At the DFT-r2SCAN level, Co8 Fe3 Mn2 Si3 (Pm-3m) shows a largest site-resolved magnetic moment of 3.36 μB, a magnetization of 1.71 T, a modulus of the electron spin polarization P(EF) of 100 % and an energy by which FM order is favored over the best competing order of 116 meV per magnetic atom. According to r2SCAN+U, Li3Cr2O5 (P1) (remark: the magnetic order is undecided) has a largest site-resolved magnetic moment of 2.33 μB, a magnetization of 0.68 T and an energy by which FM order is favored over the best competing order of 2 meV per magnetic atom. According to DFT-r2SCAN, Co1 Li1 S2 Tl1 (P2_1/c) has a largest site-resolved magnetic moment of 2.22 μB, a magnetization of 0.00 T and an energy by which FM order is favored over the best competing order of -117 meV per magnetic atom. At the r2SCAN+U level, KV4O2F5 (Pmm2) shows a largest site-resolved magnetic moment of 2.19 μB, a magnetization of 0.00 T and an energy by which FM order is favored over the best competing order of -220 meV per magnetic atom. At the r2SCAN+U level, Ce1 K1 O4 Ti1 (P4/nmm) (remark: the magnetic order is undecided) shows a largest site-resolved magnetic moment of 0.93 μB, a magnetization of 0.12 T and an energy by which FM order is favored over the best competing order of 0.0 meV per magnetic atom. At the r2SCAN+rVV10 level, Se2 Ti1 Tl1 (R3m) (remark: the magnetic order is undecided) shows a largest site-resolved magnetic moment of 0.40 μB, a magnetization of 0.06 T, a modulus of the electron spin polarization P(EF) of 50 % and an energy by which FM order is favored over the best competing order of 0.6 meV per magnetic atom. According to DFT-r2SCAN, CeGa2 (P6/mmm) has a largest site-resolved magnetic moment of 0.94 μB, a magnetization of 0.18 T, a modulus of the electron spin polarization P(EF) of 64 % and an energy by which FM order is favored over the best competing order of 5 meV per magnetic atom. When CeGa2 (P6/mmm) is measured, the saturation moment per atom is 0.4667 μB. According to r2SCAN+U, F6 Mn1 Pd1 Tl2 (I4/mmm) has a largest site-resolved magnetic moment of 4.03 μB, a magnetization of 0.00 T and an energy by which FM order is favored over the best competing order of -14 meV per magnetic atom. At the DFT-r2SCAN level, Cl1 Eu1 F1 (Pnma) (remark: the magnetic order is undecided) shows a largest site-resolved magnetic moment of 6.77 μB, a magnetization of 1.42 T and an energy by which FM order is favored over the best competing order of 0.0 meV per magnetic atom. At the r2SCAN+U level, VClF2 (Cc) shows a largest site-resolved magnetic moment of 1.52 μB, a magnetization of 0.36 T and an energy by which FM order is favored over the best competing order of 0.6 meV per magnetic atom. At the r2SCAN+U level, Cr2 F6 K1 (I-4m2) shows a largest site-resolved magnetic moment of 3.04 μB, a magnetization of 0.00 T and an energy by which FM order is favored over the best competing order of -14.3 meV per magnetic atom. According to DFT-r2SCAN, Co3 Ta1 (P6_3/mmc) has a largest site-resolved magnetic moment of 1.10 μB, a magnetization of 0.00 T, a modulus of the electron spin polarization P(EF) of 0.0 % and an energy by which FM order is favored over the best competing order of -5 meV per magnetic atom.